DFT results

Au2Ni3Sn2 (R-3m) / MACE-MPA-0 (machine-learned potential) / V/N: 16.3 Å3/atom
Sr6IrRhC6P4N2 (Pm) / CAM-B3LYP / V/N: 22.3 Å3/atom
BiGaSr (Pnma) / r2SCAN meta-GGA / V/N: 32.4 Å3/atom
F6PdZn (R-3) / WC / V/N: 12.0 Å3/atom; vs experimental value: volume = 12.10 Å³/atom (diffraction)
ordered In0.5Ga1.5NAs (Cm) / GGA-PBEsol / V/N: 17.7 Å3/atom
Cr3FeTa2 (R-3m) / r2SCAN meta-GGA (remark: doubtful) / V/N: 13.6 Å3/atom
Bi2FeMnO6 (R-3) / CHGNet 0.3.0 (machine-learned potential) / V/N: 12.6 Å3/atom
Mn2Fe4PdPtCo4 (C2/m) / GGA-PBEsol / V/N: 12.1 Å3/atom
YScInAl (F-43m) / r2SCAN meta-GGA / V/N: 22.9 Å3/atom
Nb2Pd (Fmmm) / GGA-PBEsol / V/N: 16.4 Å3/atom
HfPd2Ag (P4/mmm) / PET-OMat-S (machine-learned potential) / V/N: 17.2 Å3/atom
HfN (P63/mmc) / CHGNet 0.3.0 (machine-learned potential) / V/N: 11.7 Å3/atom; vs experimental value: HfN (Fm-3m): volume = 11.53 Å³/atom (diffraction)
Cd3ZnSTe3 (Amm2) / Stillinger-Weber (force field) / V/N: 29.9 Å3/atom
AgSeTeY (P2/m) / MACE-MPA-0 (machine-learned potential) / V/N: 27.2 Å3/atom
GeScSe3 (Cmc2_1) / rVV10 / V/N: 24.8 Å3/atom
Ta2TiO6 (P42/mnm) / GGA-PBEsol (remark: doubtful) / V/N: 11.3 Å3/atom